Calculated properties

PBEsol gives ordered NaMgSb₀.₅P₀.₅ (space group P4/nmm) (2 + 2 superlattice) a hole mass (harmonic mean over directions) of 0.433 m_e, a shear modulus (Hill average) of 19.12 GPa, a Young's modulus (Hill average) of 48.24 GPa, an elastic constant C11 of 73.19 GPa, an elastic constant C12 of 6.76 GPa and an elastic constant C13 of 20.43 GPa.

PBEsol predicts that Cu₂HgPbS₄ (space group I4̄2m) has a volume of 22 Å³ per atom.

HSE06 predicts that Cs₂BaMg₂S₄ (space group C2/m) has a calculated band gap of 3.5 eV.

r²SCAN-L gives InBi (space group P4/nmm) a volume of 32 Å³ per atom. As measured, it has a volume of 29.88 Å³/atom (diffraction).

PBEsol gives CdZn₂Se₂Te (space group P3m1) a formation energy of -0.5 eV per atom.

r2SCAN gives Cu₂HgGeSe₂Te₂ (space group Fmm2) (+0.8% biaxial strain in the (010) plane) (remark: without LO-TO splitting) a highest zone-center phonon frequency of 237 cm⁻¹.

r²SCAN+rVV10 predicts that ordered W₀.₂₅Mo₀.₇₅Se₂ (space group P6̄m2) (+1.5% uniaxial strain along [11-20], other dimensions held) has a calculated band gap of 1.0 eV.

HSE06 gives MgFeO4 (space group Pnc2) (on the lattice of MgRuO4) (remark: doubtful: it relaxed to a cell whose proportions differ from the given one's by over 8%) a largest spin moment on one atom of 2.475 μB.

HSE06 gives ordered Sc₀.₅In₀.₂₅Al₀.₂₅N (space group P3m1) a formation energy of -1.2 eV per atom.

MS-B86bl predicts that RbBaSbCl₆ (space group P312) has a formation energy of -1.7 eV per atom.

PBEsol gives B₄P₂AsSb (space group Amm2) (remark: doubtful) a static dielectric constant of 11.

r2SCAN gives AgAuZnSiSe₄ (space group I4̄) a lowest optical phonon at the zone centre (negative if imaginary) of -28.90 cm⁻¹.

PBEsol predicts that V₂CuGa (space group P4/mmm) has a resistivity times mean free path, ρλ (in the basal plane) of 6.376 10⁻¹⁶ Ω m² and a resistivity times mean free path, ρλ (along c) of 14.06 10⁻¹⁶ Ω m².

r2SCAN gives Ga2SiTe (space group I-42d) (+2% uniaxial strain along [001]) an energy relative to the unstrained cell of 2.277 meV/atom and a uniaxial stress, positive in tension of 1.434 GPa.

PBE0 predicts that La₂YLuO₆ (space group P6̄m2) has a calculated band gap of 3.9 eV.

r2SCAN gives CaGeTe2 (space group R-3m) a lattice constant a of 4.371 Å, a lattice constant c of 21.71 Å, a density of 5.102 g/cm³, a mean distance to the nearest neighbour of 3.072 Å, a shortest distance from Ca to its first shell of neighbours of 3.176 Å and a longest distance from Ca to its first shell of neighbours of 3.176 Å.

SCAN+rVV10 gives SrPbF₆ (space group Fm3̄m) a formation energy of -2.9 eV per atom.

HSE06 predicts that K₂TeO₄ (space group I4/mmm) has an elastic Debye temperature of 434.6 K.

r2SCAN gives Nb₃Au (space group Pm3̄n) (+0.5% biaxial strain in the (110) plane) a density of 11.08 g/cm³, a mean distance to the nearest neighbour of 2.685 Å, a shortest distance from Nb to its first shell of neighbours of 2.604 Å, a longest distance from Nb to its first shell of neighbours of 3.213 Å and a strain normal to the (110) plane of -0.531 %.

PBEsol predicts that Nb₂Fe₃Co (space group R3̄m) has a transverse speed of sound in a polycrystal of 3.609 km/s and an elastic Debye temperature of 517.5 K.

PBEsol predicts that Ba₂CuSe₃ (space group Immm) has a volume of 29 Å³ per atom.

r2SCAN gives BaSrCuAs2 (space group Cmc21) (remark: doubtful: it relaxed to a cell whose proportions differ from the given one's by over 8%) a lowest optical phonon at the zone centre (negative if imaginary) of 43.11 cm⁻¹.

rSCAN gives Mg₂Ag₆B (space group Fm3̄m) a density of states within about 0.2 eV of the Fermi level of 0.238 states/eV per atom.

HSE06 predicts that FeIr₄ (space group I4/m) (remark: not the ground state) has a calculated band gap of 0.0 eV.

HSE06 gives Ga₃Al₂P₄N (space group R3m) a mean electron effective mass of 0.15 electron masses.

PBEsol gives GeB₂Se₄ (space group I422) a mean electron effective mass of 0.20 electron masses.

HSE06 predicts that GaAl₂As₂Sb (space group Imm2) has a calculated smallest direct gap of 1.719 eV.

r²SCAN+rVV10 gives Mo₃S₄Se₂ (space group P3m1) (on the lattice of Zr3S4Se2) (remark: without LO-TO splitting) a highest zone-center phonon frequency of 289 cm⁻¹.

PBEsol gives PbSi3 (space group P-6m2) a lowest optical phonon at the zone centre (negative if imaginary) of 31.47 cm⁻¹.

r2SCAN gives HgSnS₂ (space group R3̄m) a density of states within about 0.2 eV of the Fermi level of 0.173 states/eV per atom.

r2SCAN predicts that VPt₂Al (space group Fm3̄m) (on the lattice of VNi2Al) has a reflectance at 589 nm of 58.45 %, a refractive index at 589 nm of 1.772, an extinction coefficient at 589 nm of 3.062, a refractive index at 193 nm of 2.182 and an extinction coefficient at 193 nm of 2.434.

optB88-vdW gives Sn3Zn2SeSTe3 (space group Cm) a hole mass (harmonic mean over directions) of 0.442 m_e.